Simulation summary

Experiment gives VNi2Ga (Fm-3m) a volume of 12.23 Å³/atom (diffraction). DFT (LDA) gives tetragonal VNi₂Ga in P4/mmm, #123 an average volume per atom of 11.4 Å^3/atom.
HSE06+D3(BJ) predicts that monoclinic Hf₂ZrS₂Se₄ in C2/m, #12 (-3% biaxial strain in the (001) plane) has a minimum optical phonon frequency ω_min at the Γ point (imaginary modes negative) of 60.23 1/cm.
rVV10 gives rhombohedral Mn₃Te₄ in R3̄m, #166 (remark: doubtful) a D(E) averaged from about 0.2 eV below to about 0.2 eV above E_F of 0.563 states/eV per atom and a spin polarization near E_F of 5.32 %.
DFT-r2SCAN predicts that cubic TiNb₂Ru in F4̄3m, #216 (at 9 GPa) has an average volume per atom of 15.5 Å^3/atom.
DFT-PBEsol gives trigonal BaPbBO₃Br in P3, #143 (+1.2% biaxial strain in the (0001) plane) an average volume per atom of 22.6 Å^3/atom.
DFT-HSE06 gives tetragonal PdNi₂Ga in P4/mmm, #123 (remark: doubtful: it relaxed to a cell whose proportions differ from the given one's by over 8%) an average volume per atom of 12.9 Å^3/atom.
DFT-HSE06 predicts that InGa2BAs2P2 in Cm has an average volume per atom of 20.4 Å^3/atom.
r²SCAN+rVV10 predicts that rhombohedral Sn₂MoSiO₆ in R3, #146 has a net spin moment of 0.20 μB/atom.
r²SCAN+rVV10 predicts that orthorhombic NbMoAl in Imma, #74 (remark: doubtful: it includes the strain energy of another functional's geometry) has a ΔE_f of -0.19 eV per atom.
In experiments on MgAl2O4 (Fd-3m), the volume is 9.42 Å³/atom (diffraction). GAM predicts that orthorhombic MgAl₂O₄ in Imma, #74 has an average volume per atom of 9.5 Å^3/atom.
TM predicts that cubic LiYRhBi in F4̄3m, #216 has a ΔE_f of -0.69 eV per atom.
DFT-r2SCAN gives orthorhombic Ag₂ZnGeS₂Te₂ in Fmm2, #42 (on the lattice of Ag2ZnSnS2Te2) a minimum optical phonon frequency ω_min at the Γ point (imaginary modes negative) of 33.81 1/cm.
DFT-PBEsol predicts that monoclinic TiCr₅ in C2/m, #12 has an average volume per atom of 11.8 Å^3/atom.
DFT (LDA) predicts that rhombohedral Ca₂PBr in R3̄m, #166 (on the lattice of Ca2PI) has a bulk elastic modulus of 28 GPa.
DFT-r2SCAN gives tetragonal BaMg₂In₂ in I4/mmm, #139 a D(E) averaged from about 0.2 eV below to about 0.2 eV above E_F of 0.482 states/eV per atom.
PET-OMat-S (machine-learned potential) predicts that tetragonal CdTaN₂ in P4/mmm, #123 has an average volume per atom of 11.9 Å^3/atom.
PET-OMAD-S (machine-learned potential) predicts that monoclinic ZrTaMoSi₆ in P2, #3 has a minimum optical phonon frequency ω_min at the Γ point (imaginary modes negative) of 125.9 1/cm.
SevenNet-l3i5 (machine-learned potential) gives cubic VAu₃ in Pm3̄m, #221 an average volume per atom of 17.6 Å^3/atom.
PET-OMAD-S (machine-learned potential) predicts that tetragonal NbTi₃C₂N₂ in I4/mmm, #139 has a single-crystal elastic constant C44 of 134.9 GPa, a ν_H of 0.228, a speed of sound (longitudinal, polycrystalline) of 8.825 km/s, a transverse elastic wave velocity in the polycrystal of 5.236 km/s and a Debye temperature from elastic constants of 803.6 K.
DFT (LDA) gives monoclinic CaLaAgTe₃ in P2₁/m, #11 a ΔE_f of -1.27 eV per atom.
Measurements on unstrained SnSe (Pnma) find a density of 6.2 g/cm³. r²SCAN+rVV10 gives trigonal SnSe in P3m1, #156 (-2.4% biaxial strain in the (0001) plane) an a-axis length of 3.827 angstrom, a cell length c of 4.729 angstrom, a calculated density of 5.474 g/cc, a mean nearest-neighbor separation of 2.718 angstrom, a shortest Sn–X distance (X in the first shell) of 2.718 angstrom and a maximum first-shell bond length around tin of 2.718 angstrom.
DFT-r2SCAN gives tetragonal ScZnPO in P4/nmm, #129 (remark: doubtful) a directional harmonic mean hole mass ⟨1/m_h*⟩⁻¹ of 0.420 m_e.
DFT-HSE06 predicts that AgSn2 in R-3m (remark: doubtful: it includes the strain energy of another functional's geometry) has a ΔE_f of 0.12 eV per atom.
DFT-PBEsol predicts that cubic Fr₂KLuI₆ in Fm3̄m, #225 has an average volume per atom of 47.9 Å^3/atom.